Simulation summary

InCu3O2 [R-3m], -0.8% isotropic strain within the (0001) plane
functional: PET-OMAD-S (machine-learned potential)
strain energy: 0.358 meV per atom
average of the two in-plane principal stresses (tension taken as positive): -0.474 GPa

Re5As4 [I4/m]
functional: AM05
computed band-gap energy: 0.00 eV

SnPbO3 [Amm2]
functional: GW (G0W0@PBE)
computed band-gap energy: 2.97 eV
experimental value: SnPbO3 (Fd-3m): band gap = 2.8 eV (powder, UV-vis diffuse reflectance)

SrSnTi2O6 [P4/mmm]
functional: GGA-PBE
mass density: 5.384 g/cc
mean nearest-neighbour distance: 2.133 angstrom
unit-cell edge length a: 3.944 angstrom
lattice parameter c: 7.893 angstrom
average Ti-site bond length (6 nearest neighbors): 1.972 angstrom

WMo3Se8 [Pm]
functional: MACE-MPA-0 (machine-learned potential)
remark: doubtful: it includes the strain energy of another functional's geometry
ΔH_f: -0.54 eV/atom

TiNbO4 [P-4m2], in the ScNbO4 lattice
functional: GGA-PBEsol
mean nearest-neighbour distance: 1.965 angstrom
average Ti-site bond length (4 nearest neighbors): 1.969 angstrom

Fe3PdPtNi [P4mm]
functional: GGA-PBE
remark: not the ground state
computed band-gap energy: 0.00 eV

IrCu [P-6m2], +2.25% isotropic strain within the (0001) plane
functional: r²SCAN
volume: 13.6 A^3/atom